Calculated properties

When CsMo₆Te₇ (No. 148) is calculated with r²SCAN, the bulk modulus K is 30 GPa. We ran r²SCAN on Tb₅NiPb₃ (No. 193) and found that its bulk modulus K is 63 GPa. When a (111)-oriented surface of Sc₂SbS (No. 62) is calculated with r²SCAN, the r2SCAN energy change on adsorption of NH₃ without dissociation is -1.29 eV. When interstitial Sc in MgMo2O7 (P21/c) is calculated with r2SCAN, against HSE06's band edges, the min(E_T − E_V, E_C − E_T) for the deepest defect level is 2.35 eV. We ran r2SCAN+rVV10 on cerium diantimonide (CeSb₂) (No. 64) and found that its mass density is 7.25 g/cm^3, its signed distance to the hull of all other phases (positive above) is -20 meV atom⁻¹, its cohesive energy E_c is 4.26 eV/atom and its N(E_F) is 0.57 per eV per atom. We ran r2SCAN+rVV10 on thionyl fluoride (SOF₂) (No. 14) and found that its ΔH_f is -1.7 eV/atom. When Sr₄Bi₂O (No. 107) is calculated with G₀W₀@r2SCAN, the bandgap calculated with G0W0 is 1.92 eV. When xenotime-type lutetium phosphate is calculated with r²SCAN, the ΔH_f is -3.3 eV/atom. In the lab, it shows a formation enthalpy of -1956 kJ/mol (powder, 298.15 K, oxide-melt solution calorimetry). When a (111̄)-oriented surface of SiCCl₃F₃ (No. 12) is calculated with r²SCAN, the surface energy per unit area is 0.0 J/m^2. We ran r2SCAN+rVV10 on Mg3HgTe4 (R3m) and found that its calculated E_gap is 1.1 eV. We ran r2SCAN+rVV10 on a (110)-oriented surface of Ag₃AsSe₄ (No. 31) and found that its surface energy per unit area is 0.3 J/m^2. We ran r²SCAN on Y₃Si₄ (No. 63) and found that its cell volume per atom is 21 Å^3/atom. When Zn₅Al₇ (No. 164) is calculated with r²SCAN, the mass density is 4.66 g/cm^3, the signed distance to the hull of all other phases (positive above) is 17 meV atom⁻¹, the cohesive energy E_c is 2.69 eV/atom and the N(E_F) is 0.31 per eV per atom. When BaMn₂Si₂ (No. 139) is calculated with r²SCAN, the ΔH_f is -0.4 eV/atom. We ran r2SCAN+rVV10 on a (210)-oriented surface of Pb₃Ge (No. 115) (remark: perhaps lowered by a distortion) and found that its surface energy per unit area is 0.4 J/m^2. When layered lithium trititanate is calculated with G₀W₀@r2SCAN, the offset of the lowest direct bandgap above the fundamental bandgap in one-shot GW before excitonic corrections is 0.06 eV.